Crystal  Symmetry  Case  Functional  Remark  Result  measured
cubic MgRb6Cl8  Fm-3m, no. 225  temperature: 300  Boltzmann equation in PET-MAD, on a structure that the potential relaxed and DFT didn't  -  mean lattice thermal conductivity at 300 K by the Boltzmann equation in a learned potential 1.03 W/(m K); lattice thermal conductivity in its best direction at 300 K by the Boltzmann equation in a learned potential 1.03 W/(m K); lattice thermal conductivity in its worst direction at 300 K by the Boltzmann equation in a learned potential 1.03 W/(m K); ratio of the best direction's lattice thermal conductivity to the worst's at 300 K by the Boltzmann equation in a learned potential 1.00; mean lattice thermal conductivity with one isotope of each element at 300 K by the Boltzmann equation in a learned potential 1.04 W/(m K); mean width of the phonons, as a share of their frequency, at 300 K by the Boltzmann equation in a learned potential 6.50 %  -
tetragonal Pt5Ru  P4/mmm, no. 123  (203) facet  DFT-r2SCAN  -  surface energy 2.05 J/m²  -
NdAg2Ge2  I4/mmm  -  DFT-r2SCAN  -  volume 20.3 Å³ per atom  -
cubic antiperovskite ZnNi3N  -  -  DFT-r2SCAN  -  phonon-limited resistivity at 300 K along the best direction in r2SCAN 58.75 μΩ cm; ratio of the highest to the lowest resistivity by direction in r2SCAN 1.00; phonon-limited resistivity at 77 K by Ziman's formula in r2SCAN 10.51 μΩ cm; rise of the phonon-limited resistivity with temperature at 300 K in r2SCAN 0.363 % per K; Drude lifetime of the electrons at 300 K in r2SCAN 6.0 fs; plasma energy in r2SCAN 3.73 eV  -
tetragonal Sn2InCl5  I4/mcm, no. 140  (001) facet  r2SCAN+rVV10  -  surface energy 0.18 J/m²  -
triclinic Nb3Mg2La3O14  P1, no. 1  -  Meep, on r2SCAN with the gap of HSE06  -  wire-grid extinction ratio at 193 nm 38.4 dB; wire-grid transmittance at 193 nm 25 %  -
BaMn2VO4(AsO4)  R3  -  r2SCAN+U  -  volume 13.4 Å³ per atom  -
Gd3ScO6  Cmc21  -  DFT-r2SCAN  without LO-TO splitting  highest zone-center phonon 642 cm⁻¹  -
monoclinic ordered AgCdGa0.75Al0.25Te1.5Se1.5  P2, no. 3  -  DFT-r2SCAN  -  energy above competing phases 25 meV/atom  -
orthorhombic zinc germanium nitride  Pna21, no. 33  temperature: 300  Boltzmann equation in the hybrid HSE06  -  mean lattice thermal conductivity at 300 K by the Boltzmann equation in HSE06 64.00 W/(m K); lattice thermal conductivity in its worst direction at 300 K by the Boltzmann equation in HSE06 60.47 W/(m K); ratio of the best direction's lattice thermal conductivity to the worst's at 300 K by the Boltzmann equation in HSE06 1.12; mean width of the phonons, as a share of their frequency, at 300 K by the Boltzmann equation in HSE06 0.71 %; share of the lattice thermal conductivity that is tunnelling between modes at 300 K by the Boltzmann equation in HSE06 0.34 %  -
Li3N2  Immm  -  r2SCAN, for the best-conducting or the mean polarisation  -  energy of the lowest plasmon for the best-conducting or the mean polarisation 3.09 eV  -
Ag2InAlTe4  I-4  -  DFT-HSE06  -  theoretical least direct gap 1.47 eV  -
cubic IrNbSi  F-43m, no. 216  -  DFT-HSE06  -  formation energy -0.93 eV per atom  -
rhombohedral Ca2Na5N  R-3m, no. 166  -  DFT-r2SCAN  -  volume 31.5 Å³ per atom  -
rhombohedral ZrN (zirconium nitride)  R-3m, no. 166  -  r2SCAN+rVV10  -  formation energy -1.99 eV per atom  ZrN (Fm-3m): formation enthalpy = -87 kcal/mol (298 K)
orthorhombic NaZnSb (sodium zinc antimonide)  Pbca, no. 61  temperature: 300  DFT-HSE06  -  lattice thermal conductivity in its best direction at 300 K by the Boltzmann equation in HSE06 1.46 W/(m K); mean lattice thermal conductivity with one isotope of each element at 300 K by the Boltzmann equation in HSE06 1.37 W/(m K); share of the heat-carrying phonons' scattering that is by four-phonon collisions at 300 K by the Boltzmann equation in HSE06 7.0 %; free path beyond which half of the heat is carried at 300 K by the Boltzmann equation in HSE06 15.0 nm; lattice thermal conductivity along a at 300 K by the Boltzmann equation in HSE06 1.46 W/(m K); lattice thermal conductivity along b at 300 K by the Boltzmann equation in HSE06 1.32 W/(m K)  NaZnSb (P4/nmm): thermal conductivity = 1.5 W/(m K) (polycrystal, 100% dense, 295 K, less the electrons' part, total less Wiedemann-Franz part)